First-principles data

InGaSSe, two-dimensional crystal, +3% biaxial strain in its plane by r²SCAN+D4 -> electron affinity 4.70 eV
ordered Sn0.125Si0.875 in Amm2, #38, -2% biaxial strain in the (001) plane by GFN1-xTB (tight binding) (remark: without LO-TO splitting) -> highest zone-center phonon frequency 476 cm⁻¹
neodymium hexaboride (NdB6) in Pm-3m, #221, at 2.5 GPa by PBEsol -> volume 9.7 Å³ per atom [experiment: NdB6 (Pm-3m) at ambient pressure: volume 10.05 Å³/atom (diffraction)]
In3SbBi2 in Pmm2 by PBE+D3 (remark: doubtful) -> density of states within about 0.4 eV of the Fermi level 0.273 states/eV per atom
Sn2GeSiO8 in C2/m, #12 by LAK -> mean electron effective mass 0.27 electron masses
zinc-blende GaSb in F-43m by r²SCAN -> calculated smallest direct gap 0.497 eV [experiment: band gap 0.75 eV (zincblende, 300 K, direct)]
B1 titanium monocarbide, at 5 GPa by PET-MAD-S 1.6 (machine-learned potential) -> volume 10.1 Å³ per atom [experiment: TiC (Fm-3m) at ambient pressure: volume 10.13 Å³/atom (diffraction)]
ThPt2Ge2 in P4/nmm by r²SCAN+D3(BJ) -> density of states within about 0.2 eV of the Fermi level 0.347 states/eV per atom
GeHfO3 in Pm-3m, #221 by PBEsol -> calculated smallest direct gap 1.827 eV
thallium lead iodide (TlPbI3) in Cmcm, #63 by PET-MAD-S 1.6 (machine-learned potential) -> volume 42.2 Å³ per atom [experiment: volume 40.81 Å³/atom (diffraction)]
molybdenum ditelluride (MoTe2), two-dimensional crystal by r²SCAN -> ionization potential 5.06 eV
iron diantimonide (FeSb2) in Pnnm, #58 by PBE -> volume 20.1 Å³ per atom [experiment: volume 20.32 Å³/atom (diffraction)]
CuAl2SiO6 in P-6m2, #187, at 3 GPa by RPBE -> density of states within about 0.2 eV of the Fermi level 0.146 states/eV per atom
wurtzite indium(III) nitride in P63mc, #186 by PBEsol (remark: without LO-TO splitting) -> highest zone-center phonon frequency 560 cm⁻¹ [experiment: InN (F-43m): highest zone-centre phonon 457 cm⁻¹ (film, Raman scattering)]
ScTa3Fe8 in P3m1, #156, spins ferromagnetic by PBE -> lattice constant a 4.822 Å, lattice constant c 7.880 Å, density 10.82 g/cm³, mean distance to the nearest neighbour 2.533 Å
hcp nickel by MACE-MPA-0 (machine-learned potential) -> bulk modulus 204 GPa [experiment: Ni (phase not stated): bulk modulus 187.2 GPa (80 K)]
MgSnO2 in P-6m2, #187 by PBE -> formation energy -1.53 eV per atom
GaAlAs2 in Cm by r²SCAN -> hole mass (harmonic mean over directions) 0.236 m_e
Lu2ScTl9 in P-3m1, #164 by PET-MAD-S 1.6 (machine-learned potential) -> volume 25.3 Å³ per atom
CsCl-type LaZn in Pm-3m, #221, -3% biaxial strain in the (111) plane by PBEsol (remark: without LO-TO splitting) -> highest zone-center phonon frequency 142 cm⁻¹
MnCoPd3Ni3 in P-4m2, #115, -0.5% biaxial strain in the (001) plane by PBE -> density of states within about 0.2 eV of the Fermi level 1.012 states/eV per atom, spin polarisation near the Fermi level -70.55 %, largest spin moment on one atom 3.617 μB
Ti3VO8 in Cm, #8 by PBE -> net magnetic moment 0.08 μB per atom
SnSi2C3 in Cm, #8, -1.5% biaxial strain in the (001) plane by PBE -> volume 12.0 Å³ per atom
AlInGa2O6 in R3, #146 by r²SCAN (remark: doubtful: it includes the strain energy of another functional's geometry) -> formation energy -2.32 eV per atom
BaSrIn2O5 in Cc, #9 by HSE06@PBE -> calculated smallest direct gap 2.217 eV
In2PN in R3m, #160 by r²SCAN -> density of states at the Fermi level 0.105 states/eV per atom
rutile GeO2 in P42/mnm, +1.6% biaxial strain in the (001) plane by PBE0 -> calculated smallest direct gap 3.688 eV [experiment: unstrained GeO2 (rutile, P42/mnm): band gap 4.68 eV]
Sn2GeSi3N8 in Pm, #6, +0.5% biaxial strain in the (001) plane by HSE06@PBE -> calculated band gap 3.36 eV
InGaAlN3 in Cc, #9 by r²SCAN -> calculated band gap 2.02 eV
niobium digermanide (NbGe2) in I4/mmm, #139, started as MoSi2 type by SCAN -> density of states at the Fermi level 0.299 states/eV per atom, mean Fermi velocity 7.464 10⁵ m/s
colquiriite lithium calcium aluminum fluoride, +1.5% biaxial strain in the (0001) plane, other dimensions held by PBEsol -> mean electron effective mass 0.58 electron masses
lead monoxide (PbO), two-dimensional crystal by r²SCAN (remark: doubtful: two programs disagree under PBEsol) -> hole mass (harmonic mean over directions) 0.657 m_e